Computed values

## intermetallic Sc3Pd2In4 (No. 174), neutral palladium antisite on the scandium site (PdSc), supercell size: 27 atoms, reference: pure elements
r2SCAN results
defect formation enthalpy ΔHf: 1.4 eV

## Sc5SbSe5 (C2/m), (100) surface, 11.5 Å film
r2SCAN results
vacuum work function: 3.8 eV

## In3CuAl3Ge2 (indium copper aluminum germanide) (No. 189)
HSE06 results
volume per atom: 20 Å³/atom

## wolframite-type MgMoO4 (No. 13)
WC results
theoretical width of the largest electronic gap close to EF: 2.529 eV
theoretical ε(lowest unoccupied) − ε(highest occupied): 2.529 eV
measured: MgMoO4 (C2/m): optical gap 4.97 eV (the energy at which the edge's Urbach tails converge, from 100 to 500 K, by optical absorption, on a single crystal)

## Bi2O2BrI (No. 99), 2D sheet, 2L
PBEsol+D3(BJ) results
hole effective mass (harmonic mean over directions): 0.481 mₑ

## intermetallic Mg4La2PtPd (No. 38)
OFR2 results
near-Fermi-level density of states (DOS, window half-width ≈ 0.4 eV): 0.581 states/eV per atom

## Fe2Si3 (P-3m1), neutral Si vacancy (11-fold site), 30-atom cell, Si-rich
mBEEF results
remark: doubtful: it includes the strain energy of another functional's geometry
defect formation enthalpy ΔHf: 2.8 eV

## InGa6P5As2 (No. 160)
PBEsol results
theoretical width of the largest electronic gap close to EF: 0.391 eV
theoretical ε(lowest unoccupied) − ε(highest occupied): 0.391 eV